Simulation summary

Within GGA-PBEsol, neutral antisite Hf on the Co sublattice (Hf_Co) in HfCo₂ (Fd3̄m) (periodic cell with 24 atoms) is found to have an average DOS within approximately ±0.4 eV of the Fermi level of 1.209 states/eV per atom.
Li₃In (Fm3̄m) was studied in r²SCAN, where its average DOS within approximately ±0.2 eV of the Fermi level equals 0.380 states/eV per atom and its Fermi-surface average of vF equals 8.923 10⁵ m/s.
The (110) surface of YVO4 (I41/amd) (10.0 Å film) was studied in PET-OMAD-S (machine-learned potential), where its specific surface energy equals 0.81 J m⁻².
Within GGA-PBEsol, CoNi₂Cu₂ (110) (I4/mmm) (3.5 Å thick layer) is found to have a work function φ of 4.91 eV.
Within PET-MAD-S 1.6 (machine-learned potential), bcc In (001) (9.5 Å thick layer) is found to have a specific surface energy of 0.46 J m⁻². When In (I4/mmm) is measured, the mean surface energy is 0.63 J/m² (generally measured just below the melting point).
Within HSE, a sheet of WMo2S6 (Cm) (1 layer) is found to have a theoretical E_gap of 2.21 eV.
Ga2GeSiO7 (Cm) was studied in r²SCAN, where its volumetric mass density equals 4.831 g/cm³, its mean nearest-neighbour distance equals 1.710 Å, its lattice constant a equals 6.455 Å, its lattice parameter b equals 8.028 Å, its c equals 4.931 Å and its angle β between the conventional lattice vectors a and c equals 108.7 degrees.
Within WC, Hf₃TiN₄ (I4/mmm) is found to have an average DOS within approximately ±0.4 eV of the Fermi level of 0.369 states/eV per atom.
A neutral S-site vacancy (V_S) (site 2 of 2) in Cd₃S₂Se (P31m) (periodic cell with 36 atoms) was studied in PBE0@PBE, where its theoretical widest DOS gap near the Fermi level EF equals 3.219 eV and its theoretical HOMO-LUMO energy gap ΔEHL equals 3.219 eV.
Within AM05, a (100) film of TaZrN (thickness ~8 Å, Nb replacing the outermost Zr atoms) is found to have an average DOS within approximately ±0.2 eV of the Fermi level of 0.789 states/eV per atom.
PbCd₄S₅ (C2/m) was studied in WC, where its average volume per atom equals 21.0 Å^3/atom.
Within GGA-PBE, a neutral Zn vacancy in spinel ZnGa2O4 (Fd-3m) (28-atom cell) is found to have a net spin magnetic moment per cell of 2 Bohr magnetons and a maximum spin magnetic moment on a single atom of 0.415 Bohr magnetons.
Within MACE-MPA-0 (machine-learned potential), neutral Cu at an interstitial site (Cuᵢ) in tungstenite (WS₂) (P6₃/mmc) (24-atom supercell, W-rich conditions) (remark: doubtful: it includes the strain energy of another functional's geometry) is found to have an E_f of 0.92 eV.
A vanadium-for-Sn substitution in WSnSe₄ (P6̄m2) (substitution level 1/4) was studied in PBE+D3(BJ), where its substitution energy equals -1.96 eV.
Within GGA-PBEsol, Li₂CS₂O (Cc) (remark: doubtful) is found to have an average electron effective mass of 1.49 m_0.
Within GGA-PBEsol, Na₄ZrSnSe₆ (P1) is found to have an average volume per atom of 24.5 Å^3/atom.
Within vdW-DF-C09, the (100) surface of CaLaAlO4 (I4mm) (5.6 Å film) is found to have an electron affinity (EA) of 1.69 eV.
LuAuGe (112̄0) (P6₃mc) (8.7 Å thick layer) was studied in GGA-PBE (remark: doubtful: it includes the strain energy of another functional's geometry), where its specific surface energy equals 1.32 J m⁻².
Within GGA-PBEsol, B1 AlN (001) (10.1 Å thick layer) is found to have a mean nearest-neighbour distance of 2.017 Å, a geometric slab thickness excluding atomic radii of 8.200 Å and a shortest nearest-neighbor distance of 2.003 Å.
Within GGA-PBEsol, the (110) surface of CoNiSnSi (P4mm) (4.5 Å film) is found to have an average DOS within approximately ±0.2 eV of the Fermi level of 0.861 states/eV per atom.
A sheet of Sb₂SeTe₂ (R3m) (1L) was studied in PBE+D3(BJ), where its mean nearest-neighbour distance equals 2.942 Å, its thickness t measured between outermost atomic centres equals 7.278 Å and its lattice constant a equals 4.149 Å.
A (110) film of K (thickness ~11 Å, Pb replacing the outermost K atoms) was studied in GGA-PBE, where its mean nearest-neighbour distance equals 3.279 Å, its thickness t measured between outermost atomic centres equals 3.940 Å and its separation between a replacement atom and the closest atom in the rest of the thin film equals 3.279 Å.
Within optB88-vdW, SnPbGe₂Se₄ (Pm) (remark: doubtful: it includes the strain energy of another functional's geometry) is found to have an enthalpy of formation of -0.37 eV per atom.
Within PET-OMat-S (machine-learned potential), CuAu-type NiPt (110) (13.3 Å thick layer) is found to have a specific surface energy of 2.13 J m⁻².
Within GGA-PBE, a Se-for-Br substitution (Se_Br) (site 1 of 2) in CuHgSBr (Pmma) (with 12.5% selenium) (remark: doubtful: the moment doesn't fit the electron count, so bands are partly filled on this k-mesh) is found to have a net spin magnetic moment per cell of 0.690 Bohr magnetons and a maximum spin magnetic moment on a single atom of 0.087 Bohr magnetons.
Within r2SCAN+D3(BJ), RbBiO₂ (001) (C2/c) (12.6 Å thick layer) is found to have an electron affinity (EA) of 2.17 eV.
A sheet of Pt3Se4S2 (R3) (1 layer) was studied in PBE+D3(BJ), where its enthalpy of formation equals -0.24 eV per atom.
Within GGA-PBE, rutile SnO₂ is found to have a lattice constant a of 4.816 Å, a c of 3.230 Å, a volumetric mass density of 6.681 g/cm³, a mean nearest-neighbour distance of 2.084 Å and a shortest nearest-neighbor distance of 2.084 Å. When SnO2 (P42/mnm) is measured, a = 4.72, c = 3.18 Å (powder, room-temperature XRD) and the density is 6950 kg/m³ (tetragonal, 293 K).
Within PBEsol+D3(BJ), a (11-20) film of LaCuO₂ (thickness ~8 Å, In replacing the outermost La atoms) is found to have an ionization potential (IP) of 5.02 eV.
Within HSE, SnGe₂Si₅ (Amm2) (remark: doubtful: the step to a band edge, which was taken from another method's bands, may not hold here) is found to have a theoretical E_gap of 0.31 eV.
Within HSE06@PBE, Sn2GeSiO8 (C2/m) is found to have a theoretical widest DOS gap near the Fermi level EF of 2.896 eV and a theoretical HOMO-LUMO energy gap ΔEHL of 2.896 eV.
L12 MgAg₃ (111) (9.4 Å thick layer) was studied in revPBE (remark: doubtful), where its average DOS within approximately ±0.2 eV of the Fermi level equals 0.479 states/eV per atom.